Computed values

## Cu₇MgGe₈O₂₄ in P2/m
r²SCAN results
cell volume per atom: 12.2 A^3/atom

## LiHg₂GaS₄ in I4̄2m
HSE06+D3 results
cell volume per atom: 21.9 A^3/atom

## CrAlP in I4mm
r2SCAN+rVV10 results
cell volume per atom: 12.1 A^3/atom

## Cd₄SiAs₄ in P2₁, spin-unpolarized
r2SCAN+rVV10 results
cell volume per atom: 24.4 A^3/atom

## YAsO₃ in C2/c
r2SCAN+rVV10 results
cell volume per atom: 13.7 A^3/atom

## NiGa₁₂O₁₉ in P1
r²SCAN results
cell volume per atom: 10.5 A^3/atom

## TlGaTeS in Fmmm
r²SCAN results
cell volume per atom: 28.5 A^3/atom

## Ag₆SF₂ in P3̄1c, spin-unpolarized
r²SCAN results
cell volume per atom: 16.8 A^3/atom

## Cs4HgCdSn2 in P42/m
r2SCAN+rVV10 results
cell volume per atom: 46.2 A^3/atom

## Sr(BrO₃)₂ in P2₁
r²SCAN results
cell volume per atom: 16.9 A^3/atom

## CdPtS₃ in R3̄
r²SCAN results
cell volume per atom: 19.9 A^3/atom

## Ni5Zn3 in Cmmm
r²SCAN results
cell volume per atom: 11.3 A^3/atom

## K₂PdS₂ in Immm
PBEsol results
cell volume per atom: 23.6 A^3/atom

## MgAl₂SiF₁₂ in R3̄
r²SCAN results
cell volume per atom: 10.8 A^3/atom

## BaMg₄Cd₂ in P4₂/mnm
r²SCAN results
cell volume per atom: 26.9 A^3/atom

## Gd₃NiSb₃ in Imm2
r²SCAN results
cell volume per atom: 27.0 A^3/atom

## BaSr₂GaO₄F in I4/mcm
r²SCAN results
cell volume per atom: 15.1 A^3/atom

## Co₂TaSn in Fm3̄m
r²SCAN results
cell volume per atom: 14.5 A^3/atom

## α-SeO₂
HSE06+D3 results
cell volume per atom: 14.4 A^3/atom
experimental value: volume 14.65 Å³/atom (173 K, diffraction)

## ScAsS₄ in P1̄
HSE06 results
cell volume per atom: 26.5 A^3/atom

## Ge6Sb3As in R3m
HSE06+D3 results
cell volume per atom: 24.6 A^3/atom

## AgZn₂GaSe₄ in P4̄2m
r²SCAN results
cell volume per atom: 23.8 A^3/atom

## Fe₂CrTi₂O₈ in Pc
r2SCAN+U results
cell volume per atom: 10.2 A^3/atom

## CsCoMn₂O₆ in C2/m
r2SCAN+U results
cell volume per atom: 14.9 A^3/atom

## InSbSe in Pm
r2SCAN+rVV10 results
cell volume per atom: 33.4 A^3/atom

## TaON in P2₁/c
r²SCAN results
cell volume per atom: 13.0 A^3/atom
experimental value: TaON (C2/m): volume 13.51 Å³/atom (diffraction)

## PbCuScTe₃ in Cmcm
r2SCAN+rVV10 results
cell volume per atom: 26.9 A^3/atom

## NaAsP₂O₇ in P1
r²SCAN results
cell volume per atom: 12.6 A^3/atom

## BaZnSiS₄ in Ama2
r2SCAN+rVV10 results
cell volume per atom: 24.6 A^3/atom

## InGaTe₅ in I4̄
r2SCAN+rVV10 results
cell volume per atom: 32.9 A^3/atom

## Cu₂CdSiTe₂Se₂ in Fmm2
r2SCAN+rVV10 results
cell volume per atom: 24.8 A^3/atom

## LiBeF₃ in C2/c
r²SCAN results
cell volume per atom: 9.4 A^3/atom